When the (001) surface of MoPt2-type VPt2 (Immm) (8.4 Å film) is calculated with MEAM (force field), the surface energy is 2.90 J/m2. Measurements on ZrN (Fm-3m) find a formation enthalpy of -87 kcal/mol (298 K). When rock-salt ZrN is calculated with PBE, the formation energy per atom is -1.76 eV/atom. When a Ga1 Pb2 Sn2(100) slab (P2/c, #13) (18.3 Å film) is calculated with PBEsol, the N(E) within ~0.2 eV of E_F is 0.415 states/eV per atom. When a nanosheet of Mo1 S3 Se3 W2 (Cm, #8) (1 layer) is calculated with PBE+D3(BJ), the calculated smallest direct gap is 1.702 eV. We ran PBEsol on Sb_Si in O7 Si2 Sn1 Zn1 (C2, #5) (1 in 6) (remark: doubtful) and found that its net spin magnetisation per cell is 0.926 Bohr magnetons. When a film, in (010) orientation, of Hf1 O2 (about 8 Å thick, with Zr for the outermost Hf) is calculated with PBEsol, the electron affinity χ is 1.51 eV. When Ge3 N8 Si2 Sn1 (R3m, #160) is calculated with r2SCAN, the calculated maximum bandgap in the neighbourhood of the Fermi energy is 2.565 eV and the calculated ε(lowest unoccupied) − ε(highest occupied) is 2.565 eV. When C1 N2 Ta3 (Amm2, #38) is calculated with PBE, the lattice parameter a is 2.937 Å, the cell length b is 9.232 Å, the c is 5.220 Å, the theoretical density is 13.68 g cm⁻³, the avg. NN distance r_NN is 2.103 Å and the mean separation ⟨d⟩ between tantalum and its 3 closest neighbors is 2.148 Å. We ran PET-OMat-S (machine-learned potential) on Pd_Ni in Cu1 Ni1 Ti1 (I4mm, #107) (1 in 9) and found that its ΔE_sub is -0.22 eV. We ran r2SCAN+D3(BJ) on Ge1 S1 Se3 Sn1 (P3m1, #156) and found that its lattice parameter a is 3.669 Å and its c is 12.23 Å. When As substituting for Sb (next to 3 Ga and 1 In) in InGa2Sb3 (P3m1) (1 in 12) is calculated with PET-MAD-S 1.6 (machine-learned potential), the ΔE_sub is -0.10 eV. When As_Se (next to 1 Hg and 3 Mg) in Hg1 Mg3 S2 Se2 (P3m1, #156) (12.5% As) is calculated with HSE03, the calculated maximum bandgap in the neighbourhood of the Fermi energy is 1.327 eV, the calculated ε(lowest unoccupied) − ε(highest occupied) is 0.000 eV and the largest local spin magnetic moment μ_spin is 0.312 Bohr magnetons. We ran PBE+D3 on Vac_Si (q = 0) (site 2 of 3) in a sheet of H1 Si3 (32-atom cell, Si-rich) (remark: doubtful: it includes the strain energy of another functional's geometry) and found that its E_f is 2.79 eV. We ran LDA on ScGe2SbS5 (P3m1) and found that its harmonic mean of the directional hole effective masses is 0.495 m₀. Experiment gives Al9 Rh2 (P21/c) a volume of 16.11 Å³/atom (diffraction). We ran PBEsol on Al9 Rh2 (P21/c, #14) and found that its volume per atom is 15.9 Å3/atom. When As1 S2 Se1 Tl3 (Cm, #8) is calculated with PBE0, the calculated E_g is 2.13 eV. When Te substituting for S (next to 1 Cd and 3 Zn) in CdZnS2 (P3m1) (1 in 18) is calculated with r2SCAN, the lattice parameter a is 3.997 Å, the c is 6.613 Å, the average distance from the dopant site to its 4 nearest neighbors is 2.660 Å and the change in cell volume per atom is 2.156 %. We ran PBE on a neutral Sc vacancy (site 3 of 3) in YSc3O6 (R3) (40-atom cell) and found that its net spin magnetisation per cell is 2.998 Bohr magnetons and its largest local spin magnetic moment μ_spin is 0.447 Bohr magnetons. We ran PBEsol on Bi1 O6 Sb1 Sr1 (P312, #149) and found that its longitudinal wave velocity of the polycrystalline aggregate is 4.772 km/s, its isotropic aggregate V_S is 2.561 km/s and its elastic-constant Debye temperature T_D is 343.5 K. We ran r2SCAN on Sn_Zn (q = 0) in a sheet of O3 Sn2 Zn1 (36-atom cell) (remark: doubtful: it relaxed to a cell whose proportions differ from the given one's by over 8%) and found that its valence band maximum below the vacuum level is 5.52 eV. When Al1 Cu1 Ru1 (Fmmm, #69) is calculated with PBE, the N(E) within ~0.4 eV of E_F is 0.597 states/eV per atom. We ran Stillinger-Weber (force field) on a sheet of Mo4Se3STe4 and found that its mean 2D Young's modulus is 84.99 N/m. When Va_O (q = 0) (next to 2 Ti and 1 V) in O4 Ti1 V1 (Cmmm, #65) (24-atom cell) is calculated with PBEsol, the mean radial shift ⟨Δr⟩ of the defect's first neighbours (negative if inward) is 0.274 Å and the largest host-atom relaxation distance is 0.301 Å. When Nb2VSi6 (C222) is calculated with PBEsol (remark: without LO-TO splitting), the highest Γ-point phonon frequency is 424 cm^-1. We ran r2SCAN on an Al1 N3 Sc2(001) slab (C2/m, #12) (5.9 Å film) and found that its valence band maximum below the vacuum level is 3.44 eV. As measured, bulk CuI (F-43m) has a band gap of 3.0 eV. We ran PBE+D3(BJ) on the (110) surface of γ-CuI (F-43m) (10.6 Å film) and found that its calculated E_g is 1.55 eV. We ran PBEsol on a film, in (110) orientation, of Fe1 Rh1 (about 8 Å thick, with Ti for the outermost Fe) and found that its N(E) within ~0.2 eV of E_F is 1.027 states/eV per atom, its spin polarization near the Fermi level is -35.49 % and its largest local spin magnetic moment μ_spin is 2.961 Bohr magnetons. When Vac_Mo (q = 0) in C1 Cr1 Mo1 N1 (P-6m2, #187) (32-atom cell, from the pure elements) is calculated with r2SCAN, the E_f is 2.69 eV. Experiment gives bulk O2 Si1 (P42/mnm) an optical gap of 8.75 eV (single crystal, 290 K, optical absorption threshold). When an O2 Si1(110) slab (I-4, #82) (12.5 Å film) is calculated with HSE06@PBE, the calculated smallest direct gap is 5.649 eV. We ran LDA on a B2 Cr1 W1(010) slab (Amm2, #38) (7.6 Å film) (remark: doubtful) and found that its surface energy is 4.42 J/m2. When a nanosheet of Ge1 Pb1 S3 is calculated with HSE06, the electron affinity χ is 3.26 eV. When an ordered Ga0.8Al0.2As(010) slab (Cm, #8) (4.1 Å film) is calculated with PBE, the avg. NN distance r_NN is 2.434 Å, the geometric slab thickness excluding atomic radii is 2.560 Å and the minimum atomic pair distance r_min is 2.423 Å.